* PdSb2 in I4/mmm: DFT (r2SCAN) energy of formation -0.1 eV per atom
* Li4Sr3Ge2N6 in C2/m: hybrid DFT (HSE06) calculated band gap 3.3 eV
* Ga8Au3Y3 in Immm: DFT (r2SCAN) density 8.99 g/cm³, energy above competing phases 42 meV/atom, cohesive energy 3.84 eV/atom, states at Fermi level 0.25 per eV per atom
* SeOBr2 in P-1: r²SCAN+D4 energy of formation -0.3 eV per atom [experiment: SeOBr2 (phase not stated): formation enthalpy -140 kJ/mol (298.15 K)]
* Ni12BaB6 in R-3m: DFT (PBE) net moment 0.0 μB per atom
* YMnFeO4 in P2/m: DFT (r2SCAN) calculated band gap 0.5 eV
* Al2RuNi in Fm-3m: DFT (r2SCAN) volume 12 Å³ per atom
* AuCsBr2 in I4/mcm: r²SCAN+rVV10 energy of formation -1.1 eV per atom
* Heusler MnRu2Sb: DFT (PBE) largest atomic moment 3.49 μB, magnetisation 0.77 T, size of the spin polarisation at Fermi level 95 %, lead of parallel spins over the best other order 9 meV per magnetic atom [experiment: ordered moment 4.4 μB (for Mn, neutron diffraction)]
* ThPtP in P-6m2: DFT (PBEsol) resistivity at 300 K of a square wire 8 nm wide 42.6 μΩ cm
* BeLiN in P-6m2: r²SCAN+rVV10 shear modulus 38 GPa, Young's modulus 97 GPa
* MoOsLiO6 in P42nm: r²SCAN+U energy of formation -1.7 eV per atom
* U2CaN4 in R-3m: DFT (r2SCAN) (remark: the magnetic order is undecided) net moment 0.3 μB per atom
* Nb4SiTe4 in Pbam: r²SCAN+rVV10 density 6.39 g/cm³, energy above competing phases -98 meV/atom, cohesive energy 5.37 eV/atom, states at Fermi level 0.13 per eV per atom
* LaSeBr in P21/c: r²SCAN+rVV10 density 5.15 g/cm³, energy above competing phases 17 meV/atom, cohesive energy 5.12 eV/atom
* Hf2Os4Ir2B in P4/mmm: DFT (r2SCAN) volume 14 Å³ per atom
* Ba4S3 in Pm-3m: DFT (r2SCAN) density 4.08 g/cm³, energy above competing phases 36 meV/atom, cohesive energy 4.48 eV/atom, states at Fermi level 0.36 per eV per atom
* OsDyB2 in Pnma: DFT (PBE) (remark: 4f moments left out) net moment 0.0 μB per atom
* Cu3K4O4 in Immm: DFT (r2SCAN) largest atomic moment 0.49 μB, magnetisation 0.00 T, lead of parallel spins over the best other order -43 meV per magnetic atom
* CrKCl3 in Pnma: r²SCAN+U volume 25 Å³ per atom
* AuSiAs in R3m: r²SCAN+rVV10 density 7.45 g/cm³, energy above competing phases 49 meV/atom, cohesive energy 3.96 eV/atom
* (110) CoW4Si surface in I422: DFT (r2SCAN) surface energy 3.2 J/m²
* SbCl3F2 in P63/mmc: r²SCAN+D4 density 2.79 g/cm³, energy above competing phases 63 meV/atom
* Sr2CrOsO6 in R-3: r²SCAN+rVV10 volume 12 Å³ per atom
* BaClF in P63/mmc: r²SCAN0 volume 24 Å³ per atom [experiment: BaClF (P4/nmm): volume 23.56 Å³/atom (diffraction)]
* Al9Ni2Hf4Sc4 in P-6m2: DFT (r2SCAN) density 6.26 g/cm³, energy above competing phases 14 meV/atom, cohesive energy 4.92 eV/atom, states at Fermi level 0.54 per eV per atom
* Li2TiVO4 in P2/m: r²SCAN+U density 4.04 g/cm³, energy above competing phases 42 meV/atom, states at Fermi level 0.13 per eV per atom
* RuRbSe2 in C2/c: DFT (r2SCAN) net moment 0.0 μB per atom
* Pb6Cs in Fm-3: hybrid DFT (HSE06) calculated least direct gap 1.47 eV
* CaFe11O16 in Pm: r²SCAN+U density 4.81 g/cm³, energy above competing phases 30 meV/atom
* TiU2Be2N5 in C2/m: DFT (r2SCAN) volume 10 Å³ per atom
* LuRu2Al in Fm-3m: DFT (r2SCAN) volume 16 Å³ per atom